Calculated properties

DFT-PBEsol predicts that C2 Si1 Ti1 (No. 156) (+2% biaxial strain in the (0001) plane) (remark: without LO-TO splitting) has a top zone-centre optical mode of 786 cm^-1.
SevenNet-0 (machine-learned potential) gives cubic tungsten trioxide (+1.5% biaxial strain in the (110) plane, other dimensions held) (remark: without LO-TO splitting) a top zone-centre optical mode of 560 cm^-1.
PET-MAD-S 1.6 (machine-learned potential) predicts that Cs1 I4 Sc1 (No. 65) (remark: without LO-TO splitting) has a top zone-centre optical mode of 240 cm^-1.
When unstrained MgSiN2 (wurtzite-derived orthorhombic, Pna21) is measured, the highest zone-centre phonon is 1026 cm⁻¹ (powder, Raman). DFT (LDA) predicts that chalcopyrite magnesium silicon nitride (No. 122) (-3.6% biaxial strain in the (001) plane) (remark: without LO-TO splitting) has a top zone-centre optical mode of 895 cm^-1.
MACE-MPA-0 (machine-learned potential) predicts that Al2 Hg1 Sn1 (No. 8) (remark: doubtful; without LO-TO splitting) has a top zone-centre optical mode of 261 cm^-1.
DFT (r2SCAN) gives cadmium metastannate (CdSnO₃) (No. 155) (+3% biaxial strain in the (0001) plane) (remark: without LO-TO splitting) a top zone-centre optical mode of 608 cm^-1.
SevenNet-0 (machine-learned potential) predicts that Al4 Ni3 Rh1 (No. 123) (remark: without LO-TO splitting) has a top zone-centre optical mode of 335 cm^-1.
MACE-MPA-0 (machine-learned potential) predicts that O6 Pb1 Sn1 Ti2 (No. 123) (remark: without LO-TO splitting) has a top zone-centre optical mode of 645 cm^-1.
GFN1-xTB (tight binding) gives Ge3 Si8 Sn1 (No. 156) (remark: without LO-TO splitting) a top zone-centre optical mode of 461 cm^-1.
DFT-PBE predicts that Al2 O6 Ti1 Y1 (No. 44) (remark: without LO-TO splitting) has a top zone-centre optical mode of 727 cm^-1.
PET-MAD-S 1.6 (machine-learned potential) gives Cu4 Mg1 S5 (No. 82) (remark: without LO-TO splitting) a top zone-centre optical mode of 349 cm^-1.
vdW-DF-C09 gives NiAs-type chromium monotelluride (remark: without LO-TO splitting) a top zone-centre optical mode of 224 cm^-1.